Computed values

* Si-I, P = 6 GPa: GW (G0W0 from PBE) theoretical lowest direct bandgap 3.207 eV [measured: Si (Fd-3m) at ambient pressure: smallest direct gap 3.43 eV (0 K, at zone centre)]
* InAlP<sub>2</sub> (space group No. 156): PBEsol atomic volume 22.8 Å³ per atom
* α-Ti, -2.4% equibiaxial strain in (0001): GFN1-xTB (tight binding) minimum optical phonon frequency ω<sub>min</sub> at the Γ point (imaginary modes negative) 147.9 cm⁻¹
* GaAl<sub>2</sub>PAs<sub>2</sub> (space group No. 156): PBEsol directionally averaged hole effective mass (harmonic mean) 0.196 m0
* D022 TaAl<sub>3</sub> (space group No. 139): r²SCAN (remark: doubtful) intraband plasma frequency ω<sub>p</sub> (E ∥ c) 1.991 eV
* CoCuIn<sub>2</sub> (space group No. 225): PET-OMat-S (machine-learned potential) ΔE<sub>f</sub> 0.15 eV per atom
* tetragonal CsAuBr3 perovskite (space group I4/mmm): HSE06@PBE theoretical band gap 0.77 eV [measured: band gap 1.6 eV (optical measurement)]
* BN (space group No. 187), P = 6 GPa: GW (G0W0 from PBE) theoretical lowest direct bandgap 5.849 eV [measured: BN (hexagonal (layered), P63/mmc): smallest direct gap 6.42 eV (film, 300 K, photocurrent excitation spectroscopy)]
* Ca<sub>2</sub>SO (space group No. 123): PBE0@PBE theoretical band gap 4.60 eV
* TaC<sub>2</sub> (space group No. 191): r²SCAN N(E) within ~0.2 eV of E<sub>F</sub> 0.427 states/eV per atom, Fermi velocity averaged over the Fermi surface 7.946 10⁵ m/s, direction-averaged Drude plasma frequency 10.03 eV, intraband plasma frequency ω<sub>p</sub> (E ∥ ab) 10.14 eV, intraband plasma frequency ω<sub>p</sub> (E ∥ c) 9.819 eV, direction-averaged resistivity scaling figure of merit (ρ<sub>0λ</sub>) 4.639 10⁻¹⁶ Ω m²
* hexagonal NiSe (space group No. 194): PBEsol minimum optical phonon frequency ω<sub>min</sub> at the Γ point (imaginary modes negative) 97.08 cm⁻¹
* LiIS<sub>3</sub> (space group No. 173): SevenNet-0 (machine-learned potential) (remark: without LO-TO splitting) ω<sub>max</sub>(Γ) 538 cm⁻¹
* Al<sub>4</sub>P<sub>3</sub>N (space group No. 215): LDA atomic volume 17.0 Å³ per atom
* CsRbI<sub>2</sub> (space group No. 123): PBEsol ρ<sub>calc</sub> 3.722 g/cm^3, mean nearest-neighbour distance 3.748 Å, average distance from Rb to its 6 nearest neighbors 3.748 Å, average distance from Cs to its 6 nearest neighbors 3.748 Å
* ScInN<sub>2</sub> (space group No. 115): PBEsol atomic volume 14.8 Å³ per atom
* sphalerite ZnSe: GW (G0W0 from PBE) theoretical band gap 2.36 eV [measured: band gap 2.8 eV (bulk)]